DFT results

PBE gives MoSi2-type Al2Os ((001) plane strained biaxially by -0.8%) a strain normal to the (001) plane of 0.571 %. PBE+U gives MgTiO3 (magnesium metatitanate) [P4mm] a volume of 13.0 Å³ per atom. As measured, MgTiO3 (R-3) has a volume of 10.25 Å³/atom (diffraction). LAK gives CGe3Sn4 [P-43m] a computed band gap of 0.00 eV. PBEsol0 gives the barium strontium titanium oxide Ba2SrTi3O9 [P3m1] a computed band gap of 4.59 eV. LDA gives cubic SrTiO3 [Pm-3m] a Poisson's ratio (Hill average) of 0.243, a longitudinal speed of sound in a polycrystal of 8.336 km/s, a transverse speed of sound in a polycrystal of 4.855 km/s and an elastic Debye temperature of 709.9 K. Measurements on it find a Poisson's ratio of 0.23, a longitudinal speed of sound of 8.029 km/s (perovskite, 298 K, Hill average of single-crystal elastic constants, ultrasonic pulse), a transverse speed of sound of 4.778 km/s (perovskite, cubic, 298 K, Hill average of single-crystal constants, ultrasonic pulse) and a Debye temperature of 490 K. GFN1-xTB (tight binding) predicts that Si [I-43m] has a volume of 24.2 Å³ per atom. As measured, Si (Fd-3m) has a volume of 20.02 Å³/atom (298 K, diffraction). r2SCAN predicts that the chromium aluminum silicide Cr6AlSi [Pm-3] (remark: doubtful: it includes the strain energy of another functional's geometry) has a formation energy of -0.01 eV per atom. PBEsol predicts that SnGeTe2 [R3m] (-1% biaxial strain in the (0001) plane) has a volume of 28.4 Å³ per atom. LDA gives Bi8Se3P [P3m1] a density of states within about 0.4 eV of the Fermi level of 0.550 states/eV per atom. MACE-MPA-0+D3(BJ) (machine-learned potential) gives ordered Sc0.6Ga0.4N [C2/m] ((001) plane strained biaxially by -1.5%) an energy relative to the unstrained cell of 6.556 meV/atom and a mean in-plane stress, positive in tension of -6.843 GPa. PBE predicts that CsCl-type AgLi (+2% axial strain in the [110] direction) has a lowest optical phonon at the zone centre (negative if imaginary) of 303.0 cm⁻¹. LDA predicts that BiMnO3 (bismuth manganite) [R3m] has a largest spin moment on one atom of 3.862 μB. Measurements on BiMnO3 (monoclinic perovskite, C2) find an ordered moment of 3.2 μB (for Mn, 20 K, neutron powder diffraction). LDA predicts that In3PSb2 [Imm2] has a formation energy of -0.12 eV per atom. SevenNet-0+D3(BJ) (machine-learned potential) gives cubic caesium germanium iodide [Pm-3m] a formation energy of -1.16 eV per atom. PBEsol gives the cadmium manganese selenide CdMnSe2 [R3m] (remark: not the ground state) an elastic constant C33 of 75.41 GPa, an elastic constant C44 of 10.57 GPa, a Poisson's ratio (Hill average) of 0.396, a longitudinal speed of sound in a polycrystal of 3.757 km/s, a transverse speed of sound in a polycrystal of 1.557 km/s and an elastic Debye temperature of 175.8 K. PBEsol predicts that the V-Fe-Co compound V3Fe3Co2 [P-4m2] ((001) plane strained biaxially by -0.5%) has a volume of 11.3 Å³ per atom. SCAN predicts that ordered NbAs0.5P0.5 [Imm2] (remark: doubtful) has a density of states within about 0.2 eV of the Fermi level of 0.166 states/eV per atom. GW (G₀W₀@PBE) predicts that anatase-type ZrO2 [I41/amd] (-1% biaxial strain in the (001) plane) has a computed smallest direct gap of 6.008 eV. Experimentally, unstrained ZrO2 (monoclinic, P21/c) has a smallest direct gap of 5.3 eV (electron energy loss spectroscopy). SCAN gives the Ru-Ir compound RuIr [P-3m1] a density of states within about 0.2 eV of the Fermi level of 0.785 states/eV per atom and a mean Fermi velocity of 5.674 10⁵ m/s. r2SCAN+D4 gives ordered Mg0.2Zn0.8O [C2/m] a mean electron effective mass of 0.25 electron masses. PBE gives the tantalum niobium carbide TaNb6C7 [R-3m] (+3% [11-20] uniaxial strain, lateral dimensions fixed) a mean distance to the nearest neighbour of 2.238 Å, a shortest distance from Ta to its first shell of neighbours of 2.231 Å and a longest distance from Ta to its first shell of neighbours of 2.263 Å. PBE predicts that the Ru-Co-Cu-Al compound RuCoCuAl3 [Amm2] (-2.4% axial strain in the [100] direction) has a density of states within about 0.2 eV of the Fermi level of 0.432 states/eV per atom, a spin polarisation near the Fermi level of 0.56 %, a largest spin moment on one atom of 0.305 μB, an energy relative to the unstrained cell of 3.780 meV/atom and a uniaxial stress, positive in tension of -3.958 GPa. r2SCAN gives the W-Ir-Pt compound W6Ir5Pt [Pmm2] (P = 10 GPa) a lattice constant a of 2.739 Å, a lattice constant b of 13.30 Å, a lattice constant c of 4.812 Å, a density of 21.41 g/cm³, a mean distance to the nearest neighbour of 2.701 Å and a shortest distance from Ir to its first shell of neighbours of 2.677 Å. LDA predicts that Ge2PbSi [P3m1] has a density of states within about 0.2 eV of the Fermi level of 0.090 states/eV per atom, a shear modulus (Hill average) of 39.20 GPa, a Young's modulus (Hill average) of 97.11 GPa, an elastic constant C11 of 117.4 GPa, an elastic constant C12 of 38.46 GPa and an elastic constant C13 of 25.74 GPa.